1. PbGe3 (space group Cm): MACE-MPA-0 (machine-learned potential) lowest zone-centre optic mode frequency (negative when imaginary) 21.49 1/cm
2. Y3C2I (space group P-3m1): HSE06@PBE (remark: doubtful: the step to a band edge, which was taken from another method's bands, may not hold here) computed bandgap 1.1 eV
3. cubic perovskite BZO: r²SCAN computed bandgap 3.7 eV; vs measured: band gap 5.3 eV (cubic perovskite)
4. CoCuSb6 (space group Pmn21), +4.5% strain applied along the [010] axis: LDA atomic volume 23 A^3/atom
5. hcp Co (space group P63/mmc), +0.8% biaxial strain in the (0001) plane: r²SCAN magnetic moment per atom 1.8 Bohr magnetons per atom; vs measured: unstrained Co (P63/mmc): saturation moment per atom 1.715 μB (single crystal, Magnetic balance from -183 degC up)
6. AlB7P8 (space group Imm2): r²SCAN+rVV10 density of states within about 0.4 eV of the Fermi energy 0.041 states/eV per atom
7. CaMgHfGe2 (space group Cmmm), -1% biaxial strain in the (001) plane: PBEsol density of states within about 0.2 eV of the Fermi energy 0.279 states/eV per atom, energy relative to the unstrained structure 2.037 meV/atom, average in-plane normal stress (+ tensile, − compressive) -1.563 GPa
8. Ti5Ga4 (space group P63/mcm), -2.4% biaxial strain in the (0001) plane: PBEsol atomic volume 15 A^3/atom; vs measured: unstrained Ti5Ga4 (P63/mcm): volume 16.21 Å³/atom (diffraction)
9. BaCa2PbO (space group P4/mmm), +1% biaxial strain in the (100) plane, other dimensions held: PBE lowest zone-centre optic mode frequency (negative when imaginary) 37.60 1/cm
10. MnNiCl4, ultrathin sheet: PBE largest local spin magnetic moment μ_spin 4.780 μ_B
11. Nb2CrCo3 (space group P63/mmc): rev-vdW-DF2 density of states within about 0.4 eV of the Fermi energy 1.223 states/eV per atom
12. Mg5CuO6 (space group Cmmm), under 5 GPa pressure: SevenNet-0 (machine-learned potential) atomic volume 9 A^3/atom
13. CsGaO2 (space group Fd-3m), under 5 GPa pressure: HSE06@PBE computed minimum vertical band gap 5.217 eV
14. Ta4Co6RhCu (space group Cm), -2.4% (100) biaxial strain: PBEsol magnetic moment per atom 0.2 Bohr magnetons per atom
15. BaSrZrTiO6 (space group F-43m), at 5 GPa: PBEsol lowest zone-centre optic mode frequency (negative when imaginary) -97.11 1/cm, mean high-frequency relative permittivity 5.499
16. BiSbS3 (space group R3m): rev-vdW-DF2 computed bandgap 0.4 eV